First-principles data

When Cu2Ga2Se3S (C2) is calculated with AMSET without the carriers' screening of phonons (r2SCAN's bands fitted to HSE06's, with spin-orbit coupling), the hole mobility at 600 K (AMSET) is 29 cm² V⁻¹ s⁻¹, the peak thermoelectric power factor (PF) for holes calculated with AMSET at 600 K is 23.1 μW/(cm K²), the AMSET-predicted Seebeck coefficient α at n_h = 10¹⁹ cm⁻³ and T = 600 K is 415 μV K⁻¹, the peak p-type ZT at 600 K with an assumed lattice thermal conductivity is 0.69, the hole mobility μ_h at 600 K along the second-highest-mobility axis (AMSET) is 26 cm² V⁻¹ s⁻¹ and the Fröhlich scattering rate for holes in the pristine material at 600 K is 74.9 per ps.
When TaVO4 (I41md) is calculated with r2SCAN+U, the highest Γ-point phonon frequency without LO–TO splitting is 853 cm^-1, the ratio of strongest-line to total infrared intensity (I_max/I_tot) is 21 %, the I_IR of the most intense line is 1868 km/mol per formula unit, the total IR intensity per unit volume is 132.81 km/mol per Å³ and the frequency of the most intense IR-active mode is 504 cm^-1.
Experiment gives ZnIn2S4 (P-3m1) a volume of 22.63 Å³/atom (diffraction). We ran HSE06+D3 on hexagonal ZnIn2S4 (P-3m1) and found that its atomic volume is 22.3 Å³/atom.
When stillwellite-type BaBAsO5 is calculated with harmonic phonons in HSE06 (as a correction to r2SCAN's), the HSE06-calculated single-axis √⟨u²⟩ of Ba at T = 298 K is 0.093 angstrom and the Ba phonon band center from HSE06 is 96 cm^-1.
As measured, CaS (Fm-3m) has a formation enthalpy of -482 kJ/mol, or -2.5 eV/atom (cubic). We ran HSE06+D3 on NaCl-type CaS and found that its formation energy from the elements is -2.49 eV atom⁻¹.
When CaTi(BO3)2 (R-3) is calculated with r2SCAN with independent particles and HSE06's gap, at long wavelengths, the independent-particle birefringence Δn in the long-wavelength limit is 0.106 and the n(0) (IPA) is 1.89.
When Cu2HgSiTe2Se2 (Fmm2) is calculated with r2SCAN+rVV10, the largest principal value of the r2SCAN BTE lattice thermal conductivity tensor at 300 K is 1.05 W/(m·K).
We ran r2SCAN+U on PdV2O6 (C2/c) and found that its calculated density is 4.03 g/cm^3 and its formation energy ΔE_cp relative to the most competing phases is 24 meV per atom.